Simulation summary

Within HSE06 hybrid DFT, LaPt2ZnSi2 (No. 164) is found to have a computed E_g of 0.0 eV. Within HSEsol, AlGa2PAs2 (No. 119) is found to have a computed E_g of 2.0 eV. Within r2SCAN meta-GGA, Be3ZnSeTe3 (Pm) (+2% biaxial strain in the (100) plane, other dimensions held) is found to have a computed E_g of 2.0 eV. TaPt2Se2S3Te (Cm) was studied in r²SCAN+D3(BJ), where its computed E_g equals 0.0 eV. Within HSE06 hybrid DFT, Ba2InO3F (P4/nmm) is found to have a computed E_g of 3.6 eV. Measurements on Ba2InO3F (P4/nmm) find a band gap of 4.28 eV (powder, diffuse reflectance). RbNaS (No. 129) was studied in DFT-LDA, where its computed E_g equals 2.4 eV. Within HSE06 hybrid DFT, Sc2HfTaO (No. 123) is found to have a computed E_g of 0.0 eV. SbSeBr (antimony selenobromide) (No. 11) was studied in HSE06+D3, where its computed E_g equals 1.5 eV. When SbSeBr (SbSI type, Pnma) is measured, the band gap is 1.84 eV. Within r2SCAN meta-GGA, AuGeTe4 (No. 12) is found to have a computed E_g of 0.0 eV. ordered Al0.75In0.25O (No. 38) was studied in GW (G₀W₀@PBEsol), where its computed E_g equals 3.5 eV. Mg2Zr2Ga (No. 139) was studied in DFT (PBEsol), where its computed E_g equals 0.0 eV. K2Bi2O5 (No. 1) was studied in HSE06 hybrid DFT, where its computed E_g equals 3.1 eV. Within HSE06 hybrid DFT, BaMn2Bi2 (I4/mmm) (at 1 GPa) is found to have a computed E_g of 0.6 eV. SnTaNbO6 (Cm) (-0.5% biaxial strain in the (001) plane) was studied in HSE06 hybrid DFT, where its computed E_g equals 3.4 eV. Within r2SCAN meta-GGA, CsGeSbI6 (No. 149) is found to have a computed E_g of 2.6 eV. Rb3ClBr2 (No. 164) (lattice parameters set to Cs3ClBr2 values) was studied in WC, where its computed E_g equals 4.1 eV. CaZr2TeO8 (No. 65) was studied in HISS, where its computed E_g equals 5.2 eV. WMnNiAl (No. 216) (+1.5% [001]/[110] shear strain) was studied in DFT (PBEsol), where its computed E_g equals 0.0 eV. Ru3Al5 (No. 25) was studied in HSE06 hybrid DFT, where its computed E_g equals 0.0 eV. Within r2SCAN meta-GGA, ZrSi2C3 (No. 44) (+3% strain along the [010] axis, no transverse cell relaxation) is found to have a computed E_g of 0.6 eV. Mg3Au2In (No. 123) was studied in r²SCAN+SOC, where its computed E_g equals 0.0 eV. SrOs2O6 (No. 162) was studied in WC (remark: doubtful: the gap is so narrow that the bands may be crossed or inverted), where its computed E_g equals 0.0 eV. Within HSE06 hybrid DFT, Fe2CoPtNi2 (P4mm) (-1.6% biaxial strain in the (110) plane) (remark: doubtful: it relaxed to a cell whose proportions differ from the given one's by over 8%) is found to have a computed E_g of 0.0 eV. chalcostibite CuSbS2 (Pnma) (+3.6% uniaxial strain along [100]) was studied in HSE06 hybrid DFT, where its computed E_g equals 1.7 eV. In the lab, CuSbS2 (Pnma) shows an optical gap of 1.5 eV (surface oxidised to antimony oxide, optical measurements).